Simulation summary

According to r2SCAN, BaW<sub>2</sub>O<sub>7</sub> (space group P-1) (no spin) has a theoretical density of 6.83 g/cc and an atomisation energy per atom of 6.39 eV per atom.

At the r2SCAN+rVV10 level, MnWSiS<sub>6</sub> (space group P-1) shows a theoretical density of 3.86 g/cc, a decomposition energy (negative if stable) of 118 meV/atom and an atomisation energy per atom of 4.61 eV per atom.

At the r2SCAN level, NbCr<sub>2</sub>C<sub>2</sub> (space group P-3m1) shows a bulk modulus of 172 GPa.

According to r2SCAN+rVV10, CsAgMoS<sub>4</sub> (space group P4/n) has a cell volume per atom of 27.5 Å³ per atom.

According to r2SCAN+U, Al<sub>2</sub>VO<sub>4</sub> (space group Cmcm) has a largest local moment of 2.13 μB, a μ<sub>0M</sub> of 0.00 T and a min(E<sub>non</sub>-FM) − E<sub>FM</sub> of -278 meV per magnetic atom.

At the r2SCAN level, Mg2Be3CN2 (space group P63/mmc) shows a theoretical VBM–CBM gap of 1.41 eV.

In the lab, Ni2Si (Pnma) shows a bulk modulus of 147 GPa (orthorhombic Pbnm, x-ray diffraction). According to r2SCAN, orthorhombic Ni<sub>2</sub>Si has a bulk modulus of 215 GPa.

At the r2SCAN level, SrRuO<sub>5</sub> (space group P2<sub>1</sub>/c) shows a theoretical density of 4.19 g/cc and an atomisation energy per atom of 4.70 eV per atom.

Experiment gives Pb3(AsO4)2 (P21/c) a formation enthalpy of -1780.2 kJ/mol (298 K). At the r2SCANh level, Pb<sub>3</sub>(AsO<sub>4</sub>)<sub>2</sub> (space group C2/c) shows a ΔE<sub>f</sub> of -1.44 eV per atom.

According to HSE06, Cs4TeS (space group P4/mmm) has a theoretical VBM–CBM gap of 2.61 eV.

At the r2SCAN level, Cs4CuAu3Ge4S16 (space group Cmmm) shows a ΔE<sub>f</sub> of -0.65 eV per atom.

At the r2SCAN+rVV10 level, Pb2ZrO5 (space group P21/c) shows a theoretical density of 8.54 g/cc, a decomposition energy (negative if stable) of 58 meV/atom and an atomisation energy per atom of 5.39 eV per atom.

At the r2SCAN+rVV10 level, BiGaO<sub>2</sub>(CO<sub>3</sub>) (space group Pnma) shows a decomposition energy (negative if stable) of -4 meV/atom.

According to r2SCAN+U, Ba2NiPdO5 (space group C2/m) has a largest local moment of 0.86 μB, a μ<sub>0M</sub> of 0.00 T and a min(E<sub>non</sub>-FM) − E<sub>FM</sub> of -8 meV per magnetic atom.

According to r2SCAN+rVV10, Al2TeS4 (space group I4/m) has a theoretical density of 3.20 g/cc and an atomisation energy per atom of 4.06 eV per atom.

According to r2SCAN, Ca4SnBi4 (space group P-43n) has a theoretical minimum vertical gap between the valence and conduction bands of 0.13 eV.

At the r2SCAN level, YbMg11Ni4O16 (space group I4/mmm) shows a theoretical density of 5.06 g/cc, a decomposition energy (negative if stable) of 64 meV/atom, an atomisation energy per atom of 5.17 eV per atom and a density of states at the Fermi level of 0.26 per eV per atom.

As measured, MnO (Fm-3m) has a band gap of 3.9 eV. At the HSE06 level, rock-salt MnO shows a theoretical VBM–CBM gap of 2.94 eV.

At the r2SCAN level, ScZr<sub>5</sub>O<sub>9</sub>Se<sub>2</sub>F (space group Pmm2) shows a bulk modulus of 79 GPa.

At the PBEsol level, NaSr<sub>5</sub>Ti<sub>4</sub>V<sub>2</sub>N<sub>12</sub> (space group P4mm) shows a net magnetization of 0.00 Bohr magnetons per atom.

At the r2SCAN+rVV10 level, AgCoBr<sub>3</sub> (space group R3c) shows a theoretical VBM–CBM gap of 1.34 eV.

At the r2SCAN+rVV10 level, Sc<sub>3</sub>TiMnP<sub>5</sub> (space group R3m) shows a theoretical density of 3.80 g/cc, a decomposition energy (negative if stable) of 88 meV/atom, an atomisation energy per atom of 5.20 eV per atom and a density of states at the Fermi level of 0.29 per eV per atom.

According to PBEsol+DMFT at 600 K with a fixed double counting, Mn2TaSi (space group Fm-3m) (double counting: fixed, bands: pbesol, kelvin: 600) has a relative DMFT spectral weight of the magnetic ions at the poorer gap edge (taken as 0 for no gap or a gap set by a wide band) of 0.00 %.

At the r2SCAN level, Ni<sub>2</sub>C (space group P-3m1) shows a cell volume per atom of 9.9 Å³ per atom.

At the r2SCAN+rVV10 level, Rh<sub>5</sub>As<sub>2</sub> (space group Cmcm) shows a cell volume per atom of 15.1 Å³ per atom.

At the r2SCAN+U level, BiWO<sub>4</sub> (space group P2<sub>1</sub>) shows a bulk modulus of 134 GPa.

At the r2SCAN level, LaTaCuSi (space group C2/m) shows a ΔE<sub>f</sub> of -0.44 eV per atom.

At the r2SCAN level, KFe<sub>2</sub>P<sub>4</sub> (space group I4/mmm) shows a bulk modulus of 92 GPa.

According to r2SCAN, Mn<sub>2</sub>Fe<sub>3</sub>Co<sub>7</sub>Ga<sub>2</sub> (space group R-3m) has a ΔE<sub>f</sub> of -0.23 eV per atom.

According to r2SCAN, Nb<sub>12</sub>B<sub>2</sub>N<sub>5</sub> (space group Cm) (no spin) has a bulk modulus of 263 GPa.

According to r2SCAN, SmAu4Al6 (space group I4/mmm) (remark: 4f levels left out) has a theoretical VBM–CBM gap of 0.00 eV.

According to r2SCAN, FeGa<sub>2</sub>Sn (space group P-1) has a theoretical density of 6.83 g/cc, a decomposition energy (negative if stable) of 106 meV/atom, an atomisation energy per atom of 3.38 eV per atom and a density of states at the Fermi level of 0.15 per eV per atom.